Calculated properties

Calculations on Y2SbTe4 (Cmcm, no. 63) with r²SCAN yield a √⟨v_F²⟩ of 11.86 10⁵ m/s, a plasma frequency ωp along a of 5.95 eV, a ħω_p,b of 0.63 eV, an unscreened plasma frequency along c of 6.10 eV and a ħω_p,max − ħω_p,min (r²SCAN) of 5.47 eV. With r²SCAN, we obtain for Ti3VB4CO (R3m, no. 160) a line resistivity at 8 nm linewidth and 300 K (square cross-section, r2SCAN) of 35.4 μΩ·cm. Calculations on Rb3Ag2GaS4 (P2_1/c, no. 14) with r2SCAN+rVV10 yield a volumetric mass density of 3.75 g/cm³, a decomposition energy (negative if stable) of 36 meV atom⁻¹ and an E_coh per atom of 3.37 eV atom⁻¹. With Boltzmann equation in the hybrid HSE06, we obtain for MgTe (F-43m, no. 216) (temperature: 300) an average κL at 300 K (HSE06, BTE) of 17.80 W/m-K, a phonon thermal conductivity κph in the direction where it is lowest, from the Boltzmann equation with HSE06 at 300 K of 17.80 W/m-K, a max/min LTC anisotropy at 300 K (DFT-HSE06 + BTE) of 1.00, a HSE06-BTE average phonon linewidth normalized by frequency at 300 K of 0.84 % and a relative coherence contribution to the lattice thermal conductivity at 300 K (BTE, HSE06) of 0.66 %. When KVO3 (Pbcm) is measured, the band gap is 3.1 eV (powder, 295 K, diffuse reflectance). Calculations on KVO3 (Pma2) with HSE06 yield a computed direct gap Eg^dir of 4.71 eV. Calculations on IrPTe (R3, no. 146) with HSE06 yield a cell volume per atom of 18 A^3/atom. Calculations on ScHO (P2_1/c, no. 14) with r2SCAN+rVV10 yield a shear modulus μ of 58 GPa and an elastic modulus of 149 GPa. With HSE06, we obtain for Fe2CoAs2P4 (Pbca, no. 61) a computed direct gap Eg^dir of 1.57 eV. Calculations on Mo3GeB4 (P-6m2, no. 187) (spin-orbit: if heavy) with r²SCAN yield an Allen–Dynes logarithmic average frequency of 20.3 meV, a clean-limit λL (r2SCAN, SOC-corrected where applicable) of 48 nm, a ξ_clean (r²SCAN, incl. spin-orbit coupling correction, if any) of 66 nm, a r2SCAN Fermi-surface spread of the superconducting gap Δk, including any spin-orbit correction of 63 % and a λ⟨ω²⟩ (r2SCAN, with any SOC correction) of 632 meV². With r2SCAN+U, we obtain for Na2NiTiO4 (P2/c, no. 13) a magnetic moment of 0.0 μB per atom. In experiments on Nd2WO6 (C2/c), the formation enthalpy is -2831 kJ/mol. Calculations on Nd2WO6 (P2_12_12_1, no. 19) with HSE06 yield a ΔEf of -3.0 eV atom⁻¹. With rev-vdW-DF2, we obtain for RbSi2 (P-3m1, no. 164) a magnetic moment of 0.0 μB per atom.